Relaxed structures from a DFT study of Si on Se's site in Sb2Se3 (Pnma)

They can include metastable forms and reference structures, such as a clean host or a free molecule. Learned potentials proposed many of the starting structures, and made any amorphous part.

A periodic cell (Sb48Se71Si, charge +2), relaxed in r2SCAN+rVV10:
120
Lattice="0 11.9659 11.609 0 11.9659 -11.609 -12.0115 0 11.609" pbc="T T T"
Sb -0.025 12.96 -10.115
Se -0.508 11.03 -7.22
Se -0.474 14.895 -7.206
Se -4.436 11.064 -6.431
Sb -1.742 9.01 -5.358
Sb -1.668 12.951 -5.355
Sb -6.332 11.021 -3.863
Se -2.52 7.034 -3.549
Se -2.502 10.969 -3.543
Se -2.471 14.978 -3.54
Se -8.536 11.02 -2.301
Sb -0.317 3.094 -2.198
Sb -0.33 10.955 -1.971
Sb -0.281 14.98 -1.986
Sb -0.37 6.986 -1.92
Sb -0.367 18.981 -1.936
Se -5.334 13.028 -1.568
Se -5.349 9.02 -1.507
Se -1.475 12.985 -0.662
Se -1.53 20.978 -0.652
Se -1.514 4.968 -0.636
Sb -7.771 9.047 -0.598
Se -1.553 8.984 -0.572
Se -1.517 16.968 -0.608
Sb -7.717 13.092 -0.519
Sb -4.225 15.19 0.241
Sb -4.187 11.047 0.401
Sb -4.237 19.139 0.424
Sb -4.251 6.987 0.453
Se -10.406 11.056 0.767
Se -6.614 15.115 1.318
Se -6.565 11.098 1.495
Se -6.594 7.109 1.665
Se -3.287 13.073 2.095
Se -3.454 5.007 2.249
Se -3.482 17.054 2.183
Se -3.462 21.044 2.234
Se -3.445 9.153 2.323
Sb -5.583 13.268 3.29
Sb -5.745 8.941 3.538
Se -9.494 8.97 3.593
Se -9.474 16.962 3.601
Sb -5.625 5.011 3.826
Sb -5.637 17.159 3.757
Sb -5.623 21.066 3.796
Se -0.633 6.99 4.3
Se -0.659 10.982 4.258
Se -0.666 14.996 4.302
Se -0.656 18.948 4.303
Se -8.5 12.914 4.41
Se -4.465 15.178 5.05
Se -4.537 7.05 5.125
Se -4.424 3.031 5.214
Se -4.45 19.077 5.165
Sb -10.249 6.951 5.272
Sb -10.227 19.01 5.266
Se -5.031 11.682 5.386
Sb -10.247 10.812 5.628
Sb -10.225 15.145 5.652
Sb -1.743 4.93 6.239
Sb -1.781 8.903 6.213
Si -7.029 12.717 6.17
Sb -1.794 12.978 6.16
Sb -1.765 17.005 6.232
Se -7.545 1.04 6.419
Se -7.556 5.012 6.393
Se -7.657 8.927 6.396
Se -7.533 17.019 6.356
Se -7.531 20.994 6.391
Se -11.376 8.907 7.338
Se -11.364 17.032 7.323
Se -11.412 4.983 7.361
Se -11.322 12.959 7.416
Sb -6.162 14.983 7.386
Sb -6.383 7.001 7.689
Sb -6.327 19.016 7.709
Sb -6.34 3.031 7.753
Sb -6.667 10.838 7.925
Se -2.519 6.947 8.029
Se -2.579 10.984 8.009
Se -2.547 14.948 8.034
Se -8.421 14.985 9.208
Se -8.55 3.067 9.308
Se -8.54 7.071 9.33
Se -8.539 19.014 9.272
Sb -0.358 10.905 9.407
Se -8.74 11.019 9.467
Se -5.368 5.104 10.044
Se -5.376 13.013 10.093
Se -5.404 9.035 10.192
Se -5.309 17.111 10.195
Se -1.545 12.965 10.875
Sb -7.786 16.902 10.967
Sb -7.786 5.122 11.052
Sb -7.75 13.065 11.16
Sb -7.773 9.011 11.289
Sb -4.308 11.076 11.955
Sb -4.272 15.003 12.035
Se -10.451 14.985 12.221
Se -10.478 19.013 12.235
Se -10.493 6.935 12.264
Se -10.499 10.977 12.272
Se -10.395 2.895 12.395
Se -6.643 7.059 13.079
Se -6.671 11.059 13.083
Se -6.67 15.034 13.059
Sb -11.668 16.992 13.537
Sb -11.648 4.933 13.649
Sb -11.711 8.969 13.57
Sb -11.688 12.998 13.563
Sb -11.659 20.998 13.62
Se -3.497 13.033 13.837
Se -9.49 9.009 15.11
Se -9.503 12.995 15.147
Se -9.478 16.951 15.117
Sb -5.628 13.05 15.442
Sb -10.29 11.003 16.912
Sb -10.284 14.97 16.926
Se -11.43 9.005 18.905
Se -11.432 12.975 18.874

A periodic cell (Sb24Se35Si, charge +4), relaxed in r2SCAN+rVV10 with forces of up to 0.10 eV/Å left:
60
Lattice="0 0 -11.609 0 -11.9659 0 -12.0115 0 0" pbc="T T T"
Sb -4.201 -9.006 -11.264
Sb -4.203 -0.971 -11.256
Se -10.432 -8.988 -11.005
Se -10.412 -5.022 -10.978
Sb -4.038 -4.996 -11.027
Se -10.42 -1.042 -10.993
Se -6.68 -4.999 -10.383
Se -6.627 -8.931 -10.197
Se -6.616 -1.056 -10.181
Sb -11.635 -7.005 -9.656
Sb -11.63 -3.01 -9.662
Sb -11.574 -10.995 -9.637
Se -3.47 -10.974 -9.44
Se -3.496 -6.975 -9.355
Se -3.489 -3.025 -9.354
Se -9.398 -10.971 -8.051
Sb -5.647 -10.966 -7.958
Se -9.483 -6.989 -8.026
Se -9.473 -3.001 -8.04
Sb -5.688 -6.979 -7.657
Sb -5.691 -2.958 -7.676
Se -0.632 -9.001 -7.279
Se -0.634 -4.973 -7.278
Se -0.629 -0.936 -7.279
Se -4.489 -9.028 -6.484
Se -4.511 -0.931 -6.473
Se -4.451 -4.96 -6.424
Sb -10.236 -8.941 -6.32
Sb -10.224 -1.054 -6.333
Sb -10.304 -4.997 -6.166
Sb -1.865 -10.924 -5.484
Sb -1.732 -6.937 -5.37
Sb -1.734 -2.97 -5.373
Se -7.464 -7.034 -5.204
Se -7.481 -3.009 -5.202
Se -11.369 -6.986 -4.318
Se -11.373 -2.974 -4.315
Se -11.322 -10.98 -4.127
Si -8.934 -10.983 -3.924
Sb -6.299 -5.013 -3.911
Sb -6.379 -1.137 -3.656
Se -2.494 -8.99 -3.592
Sb -6.333 -8.879 -3.639
Se -2.503 -4.967 -3.56
Se -2.49 -0.935 -3.59
Se -8.67 -9.132 -2.381
Se -8.699 -0.872 -2.374
Se -8.535 -5.003 -2.327
Sb -0.355 -8.937 -1.956
Sb -0.343 -4.948 -2.015
Sb -0.355 -0.966 -1.971
Se -5.431 -7.135 -1.776
Se -5.438 -2.849 -1.788
Se -5.365 -10.982 -1.455
Se -1.509 -10.924 -0.582
Se -1.534 -6.913 -0.602
Se -1.526 -2.982 -0.605
Sb -7.745 -6.872 -0.469
Sb -7.732 -3.123 -0.477
Sb -7.671 -10.974 -0.183

A periodic cell (Sb24Se35Si, charge +4), relaxed in r2SCAN+rVV10:
60
Lattice="0 0 -11.609 0 -11.9659 0 -12.0115 0 0" pbc="T T T"
Se -10.456 -0.981 -11.073
Sb -4.158 -0.994 -11.056
Se -10.436 -8.952 -11.038
Sb -4.073 -8.859 -10.977
Se -10.446 -4.979 -11.038
Sb -4.061 -5.017 -10.969
Se -6.595 -5.068 -10.273
Se -6.566 -8.953 -10.126
Se -6.619 -1.017 -10.117
Sb -11.606 -6.958 -9.663
Sb -11.555 -10.952 -9.641
Sb -11.615 -2.964 -9.647
Se -3.451 -10.969 -9.288
Se -3.459 -3.009 -9.268
Se -3.449 -6.954 -9.181
Sb -5.816 -10.827 -8.121
Se -9.432 -10.926 -8.014
Se -9.514 -6.944 -8.006
Sb -5.818 -3.122 -7.965
Se -9.509 -2.944 -8.048
Sb -5.802 -6.987 -7.607
Se -0.654 -0.941 -7.366
Se -0.653 -8.931 -7.303
Se -0.683 -4.922 -7.327
Se -4.72 -1.082 -6.556
Se -4.599 -9.03 -6.501
Se -4.526 -4.954 -6.463
Sb -10.309 -8.919 -6.214
Sb -10.336 -4.941 -6.239
Sb -10.329 -0.956 -6.248
Sb -1.796 -10.863 -5.418
Sb -1.787 -6.904 -5.39
Sb -1.783 -2.953 -5.403
Si -6.778 -0.834 -5.425
Se -7.637 -3 -5.215
Se -7.477 -6.956 -5.115
Se -11.469 -10.936 -4.31
Se -11.428 -6.929 -4.325
Se -11.441 -2.926 -4.321
Sb -6.239 -4.922 -3.927
Se -2.583 -8.914 -3.598
Sb -6.286 -8.79 -3.567
Se -2.557 -4.923 -3.596
Se -2.661 -0.933 -3.585
Sb -5.85 -0.945 -2.935
Se -8.59 -9.045 -2.308
Se -8.511 -4.939 -2.332
Se -8.374 -0.954 -2.227
Sb -0.431 -8.908 -2.004
Sb -0.401 -4.902 -2.013
Sb -0.493 -0.912 -1.964
Se -5.403 -7.066 -1.701
Se -5.31 -3.04 -1.459
Se -5.339 -10.902 -1.383
Se -1.59 -10.865 -0.579
Sb -7.856 -6.933 -0.623
Se -1.573 -6.893 -0.63
Se -1.592 -2.931 -0.612
Sb -7.793 -3.067 -0.402
Sb -7.844 -10.961 -0.332

A periodic cell (Sb24Se35Si, charge +3, atomic moments summing to 0.6 μB), relaxed in r2SCAN+rVV10 with forces of up to 0.17 eV/Å left:
60
Lattice="0 0 -11.609 0 -11.9659 0 -12.0115 0 0" pbc="T T T"
Sb -4.265 -8.716 -11.295
Sb -4.272 -0.837 -11.209
Sb -4.285 -4.805 -11.05
Se -10.55 -5.148 -10.912
Se -10.489 -1.097 -10.875
Se -10.425 -9.225 -10.817
Se -6.669 -8.759 -10.233
Sb -0.039 -11.127 -10.096
Se -6.636 -0.777 -10.055
Se -6.691 -4.797 -9.934
Sb -11.718 -7.188 -9.558
Sb -11.764 -3.119 -9.617
Se -3.353 -10.81 -9.477
Se -3.51 -6.866 -9.34
Se -3.534 -2.757 -9.228
Sb -5.697 -10.618 -8.34
Se -9.528 -7.165 -8.003
Se -9.544 -3.097 -8.048
Sb -5.851 -2.864 -7.96
Sb -5.706 -6.784 -7.781
Se -0.668 -5.117 -7.314
Se -0.613 -1.043 -7.274
Se -0.535 -9.157 -7.203
Se -8.407 -11.093 -7.095
Se -4.523 -8.776 -6.517
Sb -10.247 -5.116 -6.376
Se -4.601 -4.789 -6.445
Se -5.024 -0.33 -6.317
Sb -10.363 -1.326 -6.051
Sb -10.301 -8.932 -5.926
Si -6.939 -11.268 -5.38
Sb -1.763 -11.094 -5.413
Sb -1.792 -7.111 -5.402
Sb -1.821 -3.138 -5.416
Se -7.562 -6.957 -5.226
Se -7.645 -2.985 -5.157
Se -11.425 -7.02 -4.254
Se -11.441 -3.141 -4.312
Se -11.443 -11.115 -4.196
Sb -6.156 -8.962 -4.119
Sb -6.37 -4.964 -3.95
Se -2.525 -9.067 -3.555
Se -2.497 -5.088 -3.597
Sb -6.547 -1.164 -3.558
Se -2.602 -1.14 -3.586
Se -8.483 -8.94 -2.43
Se -8.598 -4.888 -2.295
Se -8.73 -0.932 -2.18
Sb -0.305 -8.99 -2.141
Sb -0.411 -1.167 -2.117
Sb -0.423 -5.061 -1.83
Se -5.361 -10.885 -1.561
Se -5.358 -6.741 -1.46
Se -5.442 -2.953 -1.379
Se -1.543 -11.038 -0.753
Sb -7.84 -6.948 -0.699
Se -1.556 -7.092 -0.609
Se -1.618 -3.07 -0.558
Sb -7.758 -10.809 -0.534
Sb -7.848 -3.008 -0.424

A periodic cell (Sb24Se35Si, charge +4), relaxed in HSE06:
60
Lattice="0 0 -11.609 0 -11.9659 0 -12.0115 0 0" pbc="T T T"
Sb -4.233 -8.917 -11.216
Sb -4.155 -1.081 -11.178
Sb -4.233 -5.09 -10.962
Se -10.418 -0.998 -10.959
Se -10.435 -9.062 -10.888
Se -10.526 -5.038 -10.938
Se -6.634 -1.078 -10.289
Sb -11.978 -11.021 -10.182
Se -6.62 -9.058 -10.194
Se -6.654 -4.869 -9.942
Sb -11.687 -7.063 -9.582
Sb -11.636 -2.99 -9.639
Se -3.321 -11.076 -9.516
Se -3.601 -7.093 -9.256
Se -3.506 -2.888 -9.228
Sb -5.777 -11.045 -8.531
Se -9.553 -7.025 -8.007
Sb -5.81 -3.155 -8.005
Se -9.492 -2.979 -8.012
Sb -5.898 -7.011 -7.775
Se -0.631 -4.982 -7.322
Se -0.517 -0.919 -7.269
Se -0.55 -9.011 -7.242
Se -8.302 -10.56 -7.094
Se -4.755 -9.119 -6.682
Se -4.623 -5.042 -6.54
Sb -10.233 -4.989 -6.386
Sb -10.332 -8.755 -5.964
Sb -10.322 -1.166 -6.018
Se -5.315 -0.281 -5.866
Si -6.553 -10.35 -5.679
Sb -1.727 -10.956 -5.462
Sb -1.759 -2.978 -5.453
Sb -1.776 -6.917 -5.44
Se -7.574 -7.133 -5.22
Se -7.494 -3.152 -5.069
Se -11.404 -2.991 -4.368
Se -11.48 -6.86 -4.272
Se -11.458 -10.962 -4.234
Sb -6.357 -5.177 -3.984
Sb -6.266 -8.899 -3.562
Se -2.56 -8.949 -3.642
Se -2.486 -4.915 -3.649
Se -2.519 -1.021 -3.627
Sb -6.136 -1.479 -3.462
Se -8.495 -1.031 -2.392
Se -8.536 -8.998 -2.287
Se -8.556 -5.134 -2.302
Sb -0.416 -8.858 -2.188
Sb -0.377 -1.058 -2.132
Sb -0.468 -4.95 -1.861
Se -5.374 -10.998 -1.627
Se -5.4 -3.259 -1.461
Se -5.4 -6.861 -1.201
Se -1.515 -10.96 -0.793
Se -1.615 -6.946 -0.639
Sb -7.837 -3.159 -0.606
Se -1.568 -2.931 -0.57
Sb -7.721 -11.112 -0.549
Sb -7.896 -7.056 -0.531

A periodic cell (Sb24Se35Si, charge +3, net moment 1 μB), relaxed in HSE06 with forces of up to 0.11 eV/Å left:
60
Lattice="0 0 -11.609 0 -11.9659 0 -12.0115 0 0" pbc="T T T"
Sb -4.253 -8.795 -11.313
Sb -4.275 -0.909 -11.233
Sb -4.273 -4.892 -11.084
Se -10.524 -5.098 -10.907
Se -10.485 -1.059 -10.892
Se -10.42 -9.166 -10.838
Se -6.624 -8.823 -10.264
Sb -0.011 -11.076 -10.134
Se -6.611 -0.847 -10.099
Se -6.652 -4.862 -9.988
Sb -11.652 -7.128 -9.559
Sb -11.7 -3.075 -9.607
Se -3.367 -10.876 -9.524
Se -3.512 -6.935 -9.382
Se -3.526 -2.83 -9.293
Sb -5.667 -10.68 -8.326
Se -9.515 -7.108 -7.981
Se -9.546 -3.07 -8.016
Sb -5.806 -2.968 -8.021
Sb -5.658 -6.853 -7.805
Se -0.627 -5.069 -7.302
Se -0.546 -1.014 -7.26
Se -0.504 -9.101 -7.192
Se -8.366 -11.101 -7.056
Se -4.532 -8.852 -6.535
Se -4.586 -4.859 -6.48
Sb -10.236 -5.082 -6.364
Se -5.039 -0.394 -6.338
Sb -10.334 -1.286 -6.019
Sb -10.293 -8.874 -5.923
Si -6.895 -11.301 -5.365
Sb -1.71 -11.044 -5.427
Sb -1.762 -7.05 -5.421
Sb -1.772 -3.093 -5.405
Se -7.527 -7.018 -5.226
Se -7.614 -3.049 -5.156
Se -11.426 -6.995 -4.282
Se -11.429 -3.104 -4.316
Se -11.431 -11.06 -4.217
Sb -6.145 -8.999 -4.097
Sb -6.372 -5.021 -3.944
Se -2.481 -9.029 -3.593
Se -2.46 -5.051 -3.618
Sb -6.541 -1.23 -3.575
Se -2.542 -1.093 -3.605
Se -8.418 -8.981 -2.436
Se -8.546 -4.949 -2.297
Se -8.689 -0.983 -2.168
Sb -0.323 -8.942 -2.133
Sb -0.4 -1.13 -2.12
Sb -0.424 -5.019 -1.852
Se -5.36 -10.942 -1.562
Se -5.341 -6.8 -1.458
Se -5.43 -3.013 -1.392
Se -1.512 -11 -0.76
Sb -7.801 -7.007 -0.706
Se -1.539 -7.036 -0.625
Se -1.582 -3.03 -0.585
Sb -7.727 -10.867 -0.544
Sb -7.811 -3.066 -0.441

A periodic cell (Sb24Se35Si, charge +2), relaxed in HSE06:
60
Lattice="0 0 -11.609 0 -11.9659 0 -12.0115 0 0" pbc="T T T"
Sb -4.273 -8.809 -11.335
Sb -4.303 -0.922 -11.258
Sb -4.279 -4.877 -11.115
Se -10.518 -5.08 -10.886
Se -10.483 -1.038 -10.859
Se -10.423 -9.141 -10.819
Se -6.642 -8.839 -10.289
Sb -0.019 -11.055 -10.116
Se -6.627 -0.877 -10.11
Se -6.633 -4.868 -9.973
Sb -11.662 -7.099 -9.558
Sb -11.698 -3.051 -9.577
Se -3.383 -10.895 -9.513
Se -3.492 -6.944 -9.403
Se -3.519 -2.836 -9.296
Sb -5.638 -10.676 -8.296
Se -9.533 -7.076 -7.965
Se -9.537 -3.037 -8.008
Sb -5.788 -2.976 -8.027
Sb -5.613 -6.868 -7.821
Se -0.645 -5.046 -7.277
Se -0.497 -9.083 -7.173
Se -0.491 -0.989 -7.221
Se -8.588 -11.116 -7.133
Se -4.453 -8.85 -6.528
Se -4.568 -4.871 -6.476
Sb -10.255 -5.033 -6.346
Se -5.089 -0.421 -6.306
Sb -10.265 -1.204 -5.993
Sb -10.277 -8.858 -5.917
Si -7.042 -11.323 -5.448
Sb -1.689 -11.024 -5.422
Sb -1.758 -7.051 -5.388
Sb -1.765 -3.073 -5.355
Se -7.54 -7.032 -5.24
Se -7.645 -3.124 -5.195
Se -11.409 -11.048 -4.207
Sb -6.176 -9.059 -4.203
Se -11.417 -6.975 -4.249
Se -11.461 -3.113 -4.219
Sb -6.36 -5.043 -3.968
Sb -6.653 -1.212 -3.689
Se -2.467 -9.028 -3.571
Se -2.494 -5.055 -3.587
Se -2.536 -1.059 -3.58
Se -8.436 -8.998 -2.428
Se -8.531 -4.956 -2.304
Sb -0.31 -8.911 -2.101
Sb -0.376 -1.142 -2.13
Se -8.718 -1.009 -2.142
Sb -0.429 -5.006 -1.87
Se -5.356 -10.955 -1.557
Se -5.335 -6.809 -1.456
Se -5.419 -3.007 -1.398
Se -1.507 -10.982 -0.751
Sb -7.799 -7.022 -0.714
Se -1.544 -7.038 -0.609
Se -1.574 -3.018 -0.591
Sb -7.715 -10.862 -0.53
Sb -7.8 -3.041 -0.45

A periodic cell (Sb24Se35Si, charge +1, net moment 1 μB), relaxed in HSE06:
60
Lattice="0 0 -11.609 0 -11.9659 0 -12.0115 0 0" pbc="T T T"
Sb -4.27 -1.036 -11.255
Sb -4.278 -9.005 -11.225
Sb -4.243 -5.021 -11.229
Se -10.424 -0.972 -10.953
Se -10.469 -8.938 -10.913
Se -10.457 -4.957 -10.94
Se -6.666 -4.948 -10.199
Se -6.598 -9.036 -10.059
Se -6.606 -1.063 -10.148
Sb -11.574 -10.954 -9.594
Sb -11.638 -6.939 -9.579
Sb -11.575 -2.945 -9.581
Se -3.48 -11.04 -9.391
Se -3.561 -6.973 -9.377
Se -3.465 -3.037 -9.411
Sb -5.695 -10.939 -8.093
Se -9.466 -10.918 -7.955
Se -9.523 -6.917 -7.998
Se -9.481 -2.923 -7.972
Sb -5.603 -3.092 -7.907
Sb -5.64 -7.027 -7.754
Se -0.633 -8.907 -7.285
Se -0.624 -4.905 -7.255
Se -0.602 -0.917 -7.239
Se -4.521 -1.05 -6.519
Se -4.663 -9.069 -6.44
Se -4.487 -5.033 -6.414
Sb -10.312 -8.88 -6.21
Sb -10.285 -4.931 -6.219
Sb -10.246 -0.891 -6.173
Sb -1.73 -10.869 -5.367
Sb -1.736 -6.866 -5.347
Sb -1.684 -2.876 -5.34
Se -7.608 -7.13 -5.151
Se -7.537 -3.237 -5.146
Si -7.883 -11.541 -4.475
Se -11.389 -10.901 -4.309
Se -11.389 -6.916 -4.313
Se -11.354 -2.915 -4.269
Sb -5.975 -1.336 -4.322
Sb -6.336 -5.204 -3.875
Sb -6.571 -9.191 -3.8
Se -2.517 -8.898 -3.573
Se -2.479 -4.907 -3.562
Se -2.46 -0.898 -3.557
Se -8.651 -0.613 -2.521
Se -8.619 -8.97 -2.159
Se -8.462 -5.097 -2.214
Sb -0.422 -8.881 -1.968
Sb -0.37 -4.891 -1.974
Sb -0.341 -0.898 -1.964
Se -5.305 -3.047 -1.5
Se -5.377 -10.977 -1.44
Se -5.38 -7.078 -1.422
Se -1.514 -10.879 -0.591
Se -1.537 -6.877 -0.61
Se -1.5 -2.895 -0.617
Sb -7.779 -11.003 -0.486
Sb -7.784 -7.03 -0.47
Sb -7.606 -3.174 -0.396

A periodic cell (Sb24Se35Si), relaxed in HSE06:
60
Lattice="0 0 -11.609 0 -11.9659 0 -12.0115 0 0" pbc="T T T"
Sb -4.273 -8.961 -11.175
Sb -4.232 -4.998 -11.232
Sb -4.255 -1.023 -11.204
Se -10.474 -4.996 -10.967
Se -10.43 -1.003 -10.969
Se -10.473 -8.981 -10.923
Se -6.638 -4.919 -10.161
Se -6.59 -1.033 -10.102
Se -6.591 -9.001 -10.024
Sb -11.587 -10.997 -9.606
Sb -11.629 -6.976 -9.587
Sb -11.565 -2.983 -9.581
Se -3.474 -11.003 -9.356
Se -3.448 -3.003 -9.37
Se -3.547 -6.953 -9.337
Se -9.476 -10.948 -7.966
Sb -5.681 -10.941 -8.047
Se -9.513 -6.948 -8.013
Se -9.473 -2.974 -8.006
Sb -5.588 -3.03 -7.864
Sb -5.642 -7.01 -7.738
Se -0.61 -8.94 -7.3
Se -0.616 -4.939 -7.283
Se -0.629 -0.956 -7.267
Se -4.534 -1.003 -6.459
Se -4.645 -9.037 -6.414
Se -4.487 -5.003 -6.391
Sb -10.267 -4.947 -6.257
Sb -10.28 -8.935 -6.207
Sb -10.234 -0.868 -6.153
Sb -1.728 -10.934 -5.453
Sb -1.732 -6.92 -5.361
Sb -1.695 -2.914 -5.372
Se -7.56 -3.178 -5.153
Se -7.604 -7.103 -5.135
Si -7.994 -11.363 -4.636
Se -11.383 -10.928 -4.376
Se -11.388 -6.953 -4.325
Se -11.381 -2.962 -4.272
Sb -6.125 -1.17 -4.246
Sb -6.347 -5.148 -3.909
Sb -6.488 -9.2 -3.823
Se -2.508 -8.943 -3.612
Se -2.49 -4.953 -3.582
Se -2.463 -0.927 -3.602
Se -8.598 -0.546 -2.585
Se -8.555 -8.929 -2.169
Se -8.448 -5.063 -2.189
Sb -0.436 -8.907 -1.985
Sb -0.372 -4.916 -2.02
Sb -0.361 -0.933 -1.993
Se -5.352 -10.951 -1.429
Se -5.342 -7.011 -1.374
Se -5.273 -3.034 -1.446
Se -1.509 -2.919 -0.652
Se -1.534 -10.911 -0.614
Se -1.538 -6.914 -0.629
Sb -7.774 -10.982 -0.544
Sb -7.756 -7.008 -0.455
Sb -7.58 -3.168 -0.358

A periodic cell (Sb24Se35Si, charge -1, net moment 1 μB), relaxed in HSE06:
60
Lattice="0 0 -11.609 0 -11.9659 0 -12.0115 0 0" pbc="T T T"
Sb -4.324 -4.948 -11.227
Sb -4.288 -8.974 -11.124
Sb -4.289 -0.947 -11.112
Se -10.527 -9.041 -10.96
Se -10.509 -5.047 -10.967
Se -10.537 -1.045 -10.958
Se -6.643 -8.963 -10.078
Se -6.631 -4.968 -10.068
Se -6.645 -0.976 -10.065
Sb -11.701 -11.02 -9.579
Sb -11.619 -7.039 -9.566
Sb -11.64 -3.052 -9.587
Se -3.482 -6.966 -9.369
Se -3.478 -2.958 -9.354
Se -3.526 -10.95 -9.341
Se -9.528 -11.02 -8.055
Se -9.481 -7.026 -8.033
Se -9.504 -3.042 -8.044
Sb -5.581 -6.92 -7.807
Sb -5.596 -2.961 -7.813
Sb -5.724 -10.912 -7.703
Se -0.584 -9.001 -7.278
Se -0.605 -5.016 -7.286
Se -0.598 -1.024 -7.287
Se -4.488 -8.936 -6.421
Se -4.47 -4.939 -6.413
Se -4.53 -0.927 -6.399
Sb -10.194 -9.102 -6.226
Sb -10.254 -5.052 -6.25
Sb -10.229 -1.032 -6.242
Sb -1.684 -10.968 -5.399
Sb -1.681 -7.002 -5.377
Sb -1.702 -2.997 -5.356
Si -7.623 -10.964 -5.327
Se -7.562 -6.991 -5.16
Se -7.584 -3.038 -5.182
Se -11.311 -11.007 -4.372
Se -11.338 -7.015 -4.336
Se -11.347 -3.012 -4.344
Sb -6.409 -9.054 -3.918
Sb -6.464 -0.953 -3.944
Sb -6.428 -5.002 -3.831
Se -2.454 -8.995 -3.61
Se -2.472 -5 -3.598
Se -2.456 -0.996 -3.608
Se -8.501 -8.99 -2.233
Se -8.518 -4.98 -2.195
Se -8.525 -0.971 -2.225
Sb -0.359 -8.961 -1.982
Sb -0.356 -4.978 -2.006
Sb -0.362 -0.991 -1.976
Se -5.374 -10.961 -1.438
Se -5.372 -6.933 -1.414
Se -5.381 -2.991 -1.421
Se -1.547 -10.952 -0.661
Se -1.529 -6.967 -0.668
Se -1.534 -2.977 -0.665
Sb -7.743 -10.967 -0.452
Sb -7.733 -7.003 -0.421
Sb -7.742 -2.978 -0.425

A periodic cell (Sb24Se35Si, charge -2), relaxed in HSE06 with forces of up to 0.12 eV/Å left:
60
Lattice="0 0 -11.609 0 -11.9659 0 -12.0115 0 0" pbc="T T T"
Sb -4.35 -4.957 -11.304
Sb -4.23 -9.053 -11.061
Sb -4.227 -0.882 -11.06
Se -10.531 -9.026 -10.957
Se -10.51 -5.027 -10.977
Se -10.542 -1.021 -10.955
Se -6.637 -8.968 -10.112
Se -6.606 -4.968 -10.065
Se -6.638 -1.002 -10.12
Sb -11.766 -11.002 -9.62
Sb -11.621 -7.015 -9.58
Sb -11.641 -3.042 -9.601
Se -3.435 -10.959 -9.38
Se -3.442 -6.988 -9.387
Se -3.447 -2.951 -9.379
Se -9.571 -11.008 -8.07
Se -9.485 -7.009 -8.057
Se -9.507 -3.024 -8.066
Sb -5.541 -6.945 -7.829
Sb -5.554 -2.957 -7.832
Sb -5.991 -10.92 -7.318
Se -0.579 -8.991 -7.288
Se -0.595 -4.998 -7.307
Se -0.598 -0.999 -7.307
Se -4.491 -8.935 -6.378
Se -4.46 -4.945 -6.433
Se -4.497 -0.935 -6.401
Sb -10.241 -5.048 -6.275
Sb -10.157 -9.135 -6.199
Sb -10.213 -0.998 -6.239
Sb -1.682 -10.94 -5.473
Sb -1.685 -6.992 -5.398
Sb -1.707 -2.964 -5.366
Si -7.706 -10.955 -5.274
Se -7.59 -6.99 -5.178
Se -7.594 -3.028 -5.197
Se -11.304 -10.992 -4.413
Se -11.347 -6.981 -4.35
Se -11.355 -3.005 -4.352
Sb -6.494 -9.042 -3.893
Sb -6.518 -0.947 -3.938
Sb -6.487 -5.002 -3.766
Se -2.418 -8.981 -3.627
Se -2.463 -4.978 -3.61
Se -2.431 -0.969 -3.621
Se -8.537 -8.985 -2.177
Se -8.578 -4.988 -2.187
Se -8.549 -0.989 -2.199
Sb -0.319 -8.924 -2.006
Sb -0.344 -4.956 -2.026
Sb -0.332 -0.986 -2.001
Se -5.389 -6.928 -1.453
Se -5.394 -3.022 -1.469
Se -5.371 -10.967 -1.449
Se -1.504 -10.928 -0.714
Se -1.524 -6.953 -0.702
Se -1.53 -2.95 -0.696
Sb -7.712 -10.998 -0.414
Sb -7.711 -7.052 -0.379
Sb -7.729 -2.976 -0.413

A periodic cell (Sb24Se35Si, charge +4), relaxed in DD-RSH-CAM:
60
Lattice="0 0 -11.609 0 -11.9659 0 -12.0115 0 0" pbc="T T T"
Sb -4.219 -8.904 -11.219
Sb -4.142 -1.089 -11.187
Sb -4.236 -5.075 -10.953
Se -10.532 -5.042 -10.955
Se -10.42 -1 -10.968
Se -10.435 -9.065 -10.896
Se -6.627 -1.078 -10.282
Sb -11.983 -11.021 -10.182
Se -6.618 -9.046 -10.197
Se -6.667 -4.87 -9.936
Sb -11.697 -7.064 -9.581
Sb -11.649 -2.995 -9.645
Se -3.313 -11.069 -9.521
Se -3.597 -7.086 -9.247
Se -3.502 -2.891 -9.221
Sb -5.769 -11.034 -8.528
Se -9.541 -7.028 -8.016
Sb -5.822 -3.139 -7.982
Se -9.488 -2.983 -8.02
Sb -5.906 -7.006 -7.767
Se -0.555 -9.018 -7.257
Se -0.637 -4.982 -7.332
Se -0.527 -0.916 -7.285
Se -8.289 -10.587 -7.083
Se -4.742 -9.114 -6.675
Se -4.62 -5.035 -6.525
Sb -10.232 -4.992 -6.382
Sb -10.323 -8.758 -5.977
Sb -10.322 -1.173 -6.026
Se -5.296 -0.293 -5.884
Si -6.532 -10.356 -5.669
Sb -1.743 -10.962 -5.459
Sb -1.757 -2.974 -5.458
Sb -1.779 -6.925 -5.445
Se -7.568 -7.148 -5.224
Se -7.504 -3.152 -5.081
Se -11.402 -3.005 -4.364
Se -11.476 -6.86 -4.276
Se -11.462 -10.965 -4.233
Sb -6.356 -5.177 -3.985
Se -2.484 -4.918 -3.657
Se -2.573 -8.953 -3.642
Se -2.533 -1.021 -3.623
Sb -6.237 -8.9 -3.539
Sb -6.141 -1.47 -3.46
Se -8.509 -1.03 -2.386
Se -8.53 -8.995 -2.287
Se -8.567 -5.13 -2.306
Sb -0.416 -8.867 -2.189
Sb -0.37 -1.049 -2.141
Sb -0.463 -4.954 -1.861
Se -5.379 -11.003 -1.625
Se -5.399 -3.251 -1.468
Se -5.396 -6.85 -1.21
Se -1.523 -10.959 -0.793
Se -1.618 -6.949 -0.628
Sb -7.844 -3.164 -0.592
Se -1.564 -2.925 -0.561
Sb -7.737 -11.102 -0.537
Sb -7.897 -7.042 -0.517
